Calculated properties

GFN1-xTB (tight binding) predicts that cubic silver(I) iodide (AgI) (space group No. 216) (biaxial ε∥ = +1.5%, (001) plane) has an E_strain of 1.514 meV/atom and a mean in-plane normal stress in the tension-positive convention of 0.456 GPa. GGA-PBE gives MgZn4O5 (space group Cm) (-2% biaxial strain in the (100) plane) a unit-cell edge length a of 10.85 Å, a unit-cell parameter b of 3.211 Å, a lattice constant c of 7.841 Å, a density ρ of 5.019 g cm⁻³, a mean nearest-neighbour distance of 1.982 Å and a minimum distance from O to its nearest neighbors of 1.967 Å. vdW-DF-cx predicts that monoclinic Ge2 Ir1 Pt3 Si2 (space group No. 6) has a theoretical Eg of 0.0 eV. GGA-PBE predicts that trigonal ordered Cd0.5Zn0.5O (space group No. 156) (biaxial ε∥ = -1.5%, (0001) plane) has a unit-cell edge length a of 3.363 Å, a lattice constant c of 17.37 Å, a density ρ of 6.141 g cm⁻³, a mean nearest-neighbour distance of 2.050 Å, a minimum distance from O to its nearest neighbors of 1.958 Å and a largest O–ligand distance in the first coordination shell of 2.209 Å. PET-OMat-S (machine-learned potential) predicts that pyrargyrite (silver thioantimonite) (space group No. 161) (under 2 GPa) has an atomic volume of 22 Å^3/atom. Experiment gives Ag3SbS3 (R3c) at ambient pressure a volume of 21.91 Å³/atom (diffraction). LDA (VWN) gives NbMoS3Se (space group P3m1) a DOS near EF (about ±0.4 eV) of 0.365 states/eV per atom. DFT-LDA predicts that rhombohedral gallium (Ga) (space group No. 166) has a theoretical Eg of 0.0 eV. In experiments on Ga (Cmce), the band gap is 0 eV (a metal, no gap). HSEsol predicts that a 2D slab of Ge1 Pb3 S1 Se2 Te1 has a theoretical smallest direct gap of 1.563 eV. GFN1-xTB (tight binding) predicts that monoclinic Ga5 In1 N6 (space group No. 8) (uniaxial strain ε = +3% along [001]) has an atomic volume of 14 Å^3/atom. TPSS gives orthorhombic Mo1 Nb1 (space group No. 65) a DOS near EF (about ±0.2 eV) of 0.644 states/eV per atom and an average electron speed at the Fermi level of 7.448 10⁵ m/s. PBE+rVV10L gives tetragonal Hf1 Se4 Sn1 (space group No. 123) an atomic volume of 25 Å^3/atom. DFT-LDA gives In3I2Br (space group P-6m2) a single-crystal elastic constant C13 of 23.17 GPa, a single-crystal elastic constant C33 of 38.82 GPa and a single-crystal elastic constant C44 of 14.77 GPa. MACE-MPA-0 (machine-learned potential) predicts that Co3Pd (space group C2/m) has a formation enthalpy of 0.1 eV per atom. GGA-PBEsol gives monoclinic Mn3 O8 Ru1 (space group No. 6) (+1.6% strain along [100], no Poisson relaxation) (remark: not the ground state; doubtful) a net magnetic moment μ of 0.6 μB/atom. TPSS gives a 2D slab of Bi1 Sb1 Te3 (remark: doubtful) an electron affinity χ of 4.4 eV. GGA-PBEsol predicts that monoclinic Ag2 Cu1 Sn1 (space group No. 6) has a unit-cell edge length a of 5.045 Å, a unit-cell parameter b of 4.582 Å, a lattice constant c of 5.818 Å, a density ρ of 9.832 g cm⁻³, a mean nearest-neighbour distance of 2.764 Å and a lattice parameter β (conventional cell) of 91.41 deg. HSE06@PBE gives Rb2BrI (space group P4/mmm) (on the lattice of Cs2BrI) a theoretical Eg of 3.9 eV. MACE-MPA-0 (machine-learned potential) predicts that orthorhombic Li1 Nb1 O1 S1 (space group No. 25) (-2.4% strain along [100], no Poisson relaxation) has an E_strain of 4.243 meV/atom and a stress along the uniaxial loading direction (positive for tension) of -3.639 GPa. PET-MAD-S 1.6 (machine-learned potential) gives monoclinic ordered In0.25Ga0.75P (space group No. 8) (biaxial ε∥ = +3.6%, (100) plane) an atomic volume of 23 Å^3/atom. GGA-PBE predicts that cubic hafnium orthosilicate (HfSiO4) (space group No. 216) (biaxial ε∥ = -1%, (111) plane) has a static dielectric constant of 4. Experimentally, unstrained HfSiO4 (amorphous) has a static permittivity of 15. SevenNet-0 (machine-learned potential) gives trigonal C1 Ge7 (space group No. 156) (remark: doubtful: it relaxed to a cell whose proportions differ from the given one's by over 8%) a formation enthalpy of 0.3 eV per atom. GGA-PBEsol predicts that ScBiO2S (space group I4mm) has an atomic volume of 15 Å^3/atom. PET-OMat-S (machine-learned potential) predicts that rhombohedral Co3 Fe5 Pt2 (space group No. 166) (remark: without LO-TO splitting) has a top zone-centre optical mode of 249 1/cm. GGA-PBEsol gives MnN (space group P63mc) (+2% biaxial strain in the (0001) plane, other dimensions held) a DOS near EF (about ±0.2 eV) of 0.840 states/eV per atom, an average electron speed at the Fermi level of 2.724 10⁵ m/s, a near-EF spin polarization of -39.70 %, a maximum site-projected spin moment of 1.331 μ_B, an E_strain of 11.35 meV/atom and a mean in-plane normal stress in the tension-positive convention of 9.204 GPa. In experiments on unstrained MnN (θ, tetragonally distorted rocksalt, I4/mmm), the ordered moment is 3.3 μB (for Mn, 298 K, neutron powder diffraction).